DFT results

PET-OMAD-S (machine-learned potential) gives tetragonal Ni5Zn2Al3 intermetallic (P4/mmm, no. 123) (+2% equibiaxial strain in (100)) a mean atomic volume of 11.7 Å3/atom.
When NbC (Fm-3m) is measured, the volume is 11.16 Å³/atom (diffraction). DFT-PBE predicts that rock-salt NbC (Fm-3m) has a mean atomic volume of 11.2 Å3/atom.
PET-OMat-S (machine-learned potential) predicts that CuAu-type In0.5Ga0.5P has a mean atomic volume of 23.6 Å3/atom.
BLYP gives tetragonal barium tin lead oxide (Ba2SnPbO6) (P4/mmm, no. 123) (pressure: 4 GPa) a mean atomic volume of 16.1 Å3/atom.
rVV10 predicts that trigonal Mo3Se2Te6W (P3m1, no. 156) (-2.4% equibiaxial strain in (0001)) has a mean atomic volume of 24.3 Å3/atom.
DFT-PBE predicts that CsTlPb2F6 (R3) has a mean atomic volume of 22.5 Å3/atom.
DFT-PBE gives tetragonal CuFPSn (P4/mmm, no. 123) a mean atomic volume of 17.8 Å3/atom.
DFT-PBEsol gives epsilon-CoSi a mean atomic volume of 10.6 Å3/atom.
DFT-PBEsol gives trigonal CoNi2Pd intermetallic (P3m1, no. 156) a mean atomic volume of 11.7 Å3/atom.
DFT-PBE gives hexagonal WCu5 intermetallic (P6322, no. 182) (pressure: 12 GPa) a mean atomic volume of 12.0 Å3/atom.
DFT-PBE predicts that B27 SiTi (+2.4% equibiaxial strain in (100)) has a mean atomic volume of 15.4 Å3/atom.
DFT-r2SCAN predicts that hexagonal ordered Si0.5Sn0.5 (P63/mmc, no. 194) has a mean atomic volume of 22.5 Å3/atom.
DFT (LDA) predicts that ZrTi3Si3Ge (Pm) has a mean atomic volume of 15.3 Å3/atom.
SevenNet-l3i5 (machine-learned potential) predicts that BaSrHfZrO6 (P42/mmc) has a mean atomic volume of 14.8 Å3/atom.
DFT-PBEsol predicts that tetragonal ordered AlP0.5As0.5 (P-4m2, no. 115) ([110] axis strained uniaxially by +2%) has a mean atomic volume of 21.8 Å3/atom.
DFT-PBEsol predicts that tetragonal scandium gallium aluminum nitride (Sc2GaAlN4) (P4/mmm, no. 123) has a mean atomic volume of 10.2 Å3/atom.
SevenNet-l3i5 (machine-learned potential) gives orthorhombic zirconium niobium oxide (Zr2NbO6) (Immm, no. 71) a mean atomic volume of 11.2 Å3/atom.
SevenNet-l3i5 (machine-learned potential) gives MnS2 (Pa-3) a mean atomic volume of 14.0 Å3/atom.
DFT-PBEsol gives monoclinic W2Mo2Ru3Rh intermetallic (Pm, no. 6) a mean atomic volume of 14.4 Å3/atom.
MACE-MPA-0 (machine-learned potential) gives Bi2RuFeO6 (R3) (+1.6% uniaxial strain along [0001]) a mean atomic volume of 13.1 Å3/atom.
In experiments on unstrained Se2Si (Ibam), the volume is 28.28 Å³/atom (diffraction). CHGNet 0.3.0+D3(BJ) (machine-learned potential) gives orthorhombic Se2Si (-0.75% equibiaxial strain in (001)) a mean atomic volume of 25.6 Å3/atom.
SevenNet-0 (machine-learned potential) gives hexagonal zirconium molybdenum nitride (ZrMoN2) (P-6m2, no. 187) (-1% equibiaxial strain in (10-10)) a mean atomic volume of 10.7 Å3/atom.
DFT-PBE predicts that orthorhombic In7P3Sb4 (Imm2, no. 44) has a mean atomic volume of 31.9 Å3/atom.
r2SCAN+D3(BJ) predicts that hexagonal PtSSe (P63mc, no. 186) (pressure: 1 GPa) has a mean atomic volume of 19.1 Å3/atom.